Calculated properties

When Sr₃VCrO₆ in C2/c is calculated with PBE+U, the maximum spin magnetic moment on a single atom is 2.870 μB.

When a freestanding sheet of CuF₂ (cupric fluoride) (-1.2% in-plane biaxial strain) is calculated with GGA-PBEsol, the maximum spin magnetic moment on a single atom is 0.000 μB.

When CoZnSe₂ in Cm is calculated with GGA-PBE, the maximum spin magnetic moment on a single atom is 2.186 μB.

We ran GGA-PBE on YV₈Sb₅ in Pmmn and found that its maximum spin magnetic moment on a single atom is 0.000 μB.

We ran PBE+U on Cu₃Co₃WO₈ in R-3m and found that its maximum spin magnetic moment on a single atom is 2.670 μB.

When CdMnSe2 in C2/m (+1% biaxial strain in the (010) plane) is calculated with GGA-PBE, the maximum spin magnetic moment on a single atom is 4.587 μB.

When LiMn₂S₄ in I4₁/amd (keeping the LiMn₂Se₄ lattice) is calculated with GGA-PBE, the maximum spin magnetic moment on a single atom is 3.543 μB.

We ran PBE+U on Rb₂KMn₂O₄ in Cmcm and found that its maximum spin magnetic moment on a single atom is 3.670 μB.

When sigma-nickel diphosphate (+2% equibiaxial strain in (001)) is calculated with GGA-PBEsol (remark: not the ground state), the maximum spin magnetic moment on a single atom is 1.623 μB, the total energy per atom referenced to zero strain is 4.476 meV atom⁻¹ and the average of the two in-plane principal stresses (tension taken as positive) is 3.700 GPa.

We ran GGA-PBEsol on cubic perovskite rubidium manganese trifluoride in Pm-3m and found that its maximum spin magnetic moment on a single atom is 4.325 μB.

We ran GGA-PBEsol on NiO (nickel monoxide) in R-3m (+2% equibiaxial strain in (11-20)) and found that its maximum spin magnetic moment on a single atom is 1.273 μB, its total energy per atom referenced to zero strain is 6.147 meV atom⁻¹ and its average of the two in-plane principal stresses (tension taken as positive) is 5.756 GPa. As measured, unstrained NiO (rhombohedral, R-3m) has an ordered moment of 2 μB (for Ni, neutron diffraction).

When ilmenite-type manganese metagermanate (15 GPa) is calculated with GGA-PBEsol, the maximum spin magnetic moment on a single atom is 4.331 μB. Measurements on MnGeO3 (R-3) at ambient pressure find an ordered moment of 4.6 μB (for Mn, 4.2 K, time-of-flight neutron powder diffraction).

When La₂FeAlO₆ in P4/mmm is calculated with r²SCAN (remark: doubtful), the maximum spin magnetic moment on a single atom is 2.345 μB.

We ran GGA-PBE on Sb₂FeGaO₆ in R3 (-1.5% equibiaxial strain in (0001)) and found that its maximum spin magnetic moment on a single atom is 3.933 μB, its total energy per atom referenced to zero strain is 4.738 meV atom⁻¹ and its average of the two in-plane principal stresses (tension taken as positive) is -3.661 GPa.

We ran PBE+U on Ca₇CoPt₂O₁₂ in C2 and found that its maximum spin magnetic moment on a single atom is 2.690 μB.

We ran r²SCAN on FeInO3 in R32 (remark: not the ground state) and found that its maximum spin magnetic moment on a single atom is 3.940 μB.

When Pb₂FeNbO₆ in Pmm2 (ferromagnetic (010) planes stacked antiferromagnetically) is calculated with PBEsol+U, the maximum spin magnetic moment on a single atom is 4.173 μB. In experiments on PbFe0.5Nb0.5O3 (alloy, rhombohedral perovskite, R3), the ordered moment is 0.8 μB (polycrystal, for Fe, 77 K, neutron diffraction).

When Sr3CoCrO6 in R-3c is calculated with r²SCAN, the maximum spin magnetic moment on a single atom is 2.850 μB.

When MoVSe₄ in P-6m2 is calculated with WC, the maximum spin magnetic moment on a single atom is 1.009 μB.

When Li₂FeSiO₄ (lithium iron silicate) in Pmn2₁ is calculated with r²SCAN, the maximum spin magnetic moment on a single atom is 3.590 μB.

When Fe₂Co₂Pd in I4mm is calculated with DFT-LDA, the maximum spin magnetic moment on a single atom is 2.622 μB.

When Cr2AlNbTe6 in R3 is calculated with HSE, the maximum spin magnetic moment on a single atom is 3.209 μB.

When Ti3TlNi4O12 in R-3 is calculated with r²SCAN, the maximum spin magnetic moment on a single atom is 1.580 μB.

We ran PBE+U on Ba₆MnCo₃O₁₂ in C2 and found that its maximum spin magnetic moment on a single atom is 3.520 μB.

We ran GGA-PBEsol on EuVS4 in I41/amd and found that its maximum spin magnetic moment on a single atom is 6.273 μB.

When CaCo2B2O6 in I4cm is calculated with r²SCAN, the maximum spin magnetic moment on a single atom is 2.610 μB.

When Na₄Ni₂O₅ in Fddd is calculated with PBE+U, the maximum spin magnetic moment on a single atom is 1.130 μB.

When TiNbO4 in Pca21 (-3.6% biaxial strain in the (100) plane, other dimensions held) is calculated with GGA-PBEsol, the maximum spin magnetic moment on a single atom is 0.001 μB.

When Cu₂NiI₆O₁₈ in P-1 is calculated with r²SCAN, the maximum spin magnetic moment on a single atom is 1.660 μB.

We ran r2SCAN+rVV10 on FePS₃ (iron phosphorus trisulfide) in C2/m (remark: not the ground state) and found that its maximum spin magnetic moment on a single atom is 3.423 μB. Experiment gives it an ordered moment of 4.52 μB (monoclinic layered, single crystal, for Fe, 2 K, single-crystal neutron diffraction).

When NaMnF₄ in P2₁/c is calculated with GGA-PBE, the maximum spin magnetic moment on a single atom is 3.683 μB. Measurements on NaMnF4 (P21/c) find an ordered moment of 3.52 μB (for Mn, 4 K, neutron powder diffraction).

We ran GGA-PBE on CrNbO4 in Cmmm (spins alternating (110) planes) and found that its maximum spin magnetic moment on a single atom is 2.314 μB and its total energy with respect to the ferromagnetically initialized calculation is -9.05 meV per Cr atom.